tetragonal TiNbN2 in No. 123, applied [110]–[001] shear of +3% by DFT-PBEsol -> density of states within about 0.2 eV of the Fermi level 0.462 states/eV per atom, mean Fermi velocity 7.666 10⁵ m/s, energy relative to the unstrained cell 4.092 meV/atom, shear stress 4.196 GPa
rhombohedral PbB2SnO6 in No. 148 by DFT-PBEsol -> mean electron effective mass 0.52 m_e
tetragonal BaPbSn2O6 in No. 123 by MACE-MPA-0 (machine-learned potential) -> elastic constant C44 77.48 GPa, Poisson's ratio (Hill average) 0.258, longitudinal speed of sound in a polycrystal 5.555 km/s, transverse speed of sound in a polycrystal 3.171 km/s, elastic Debye temperature 432.0 K
tetragonal Ni2Zn2SbAs in No. 99 by DFT-PBE -> density of states within about 0.2 eV of the Fermi level 0.438 states/eV per atom
hexagonal FePd in No. 194 by DFT (LDA) -> net magnetic moment 1.6 μB/atom; vs experiment: Fe0.5Pd0.5 (alloy, Fm-3m): saturation moment per atom 1.586 μB
monoclinic ordered Hf0.25Ti0.75O2 in No. 8, under biaxial strain of -1% in the (100) plane by DFT-PBEsol -> lattice constant a 12.49 Å, lattice constant b 3.794 Å, lattice constant c 8.635 Å, density 5.038 g/cm³, mean distance to the nearest neighbour 1.847 Å, shortest distance from Ti to its first shell of neighbours 1.732 Å
hexagonal CaPd5 in No. 191 by PET-OMAD-S (machine-learned potential) -> volume 17 Å³/atom; vs experiment: volume 16.15 Å³/atom (diffraction)
WSnO4 in Pnna, -2.4% biaxial strain in the (010) plane by CHGNet 0.3.0 (machine-learned potential) -> energy relative to the unstrained cell 8.952 meV/atom, mean in-plane stress, positive in tension -4.385 GPa
trigonal Sn3SSe5 in No. 156, in the unit cell of Pt3SSe5 by rev-vdW-DF2 -> density of states within about 0.2 eV of the Fermi level 0.257 states/eV per atom
cubic HfO2 in Fm-3m, at 3 GPa by MS2 -> volume 11 Å³/atom; vs experiment: HfO2 (Fm-3m) at ambient pressure: volume 11.15 Å³/atom (diffraction)
MgZnO2 in P3m1, +1.2% biaxial strain in the (0001) plane by DFT-PBE -> volume 12 Å³/atom
Hf3Si3N8 in Pm, on the lattice of Ge3Si3N8 by DFT (LDA) -> mean electron effective mass 0.75 m_e